Computed values

Compound  Symmetry  Case  experimental value  Functional  Result
D1a WNi₄  -  -  volume = 11.67 Å³/atom (diffraction)  MEAM (force field)  atomic volume 11.7 Å³ per atom
PtPdCu2  C2/m  (010) surface, 8.2 Å film  -  PBE  average nearest-neighbour interatomic distance 2.597 angstrom; slab thickness d between the centres of the outermost atoms 6.829 angstrom; shortest nearest-neighbor distance 2.555 angstrom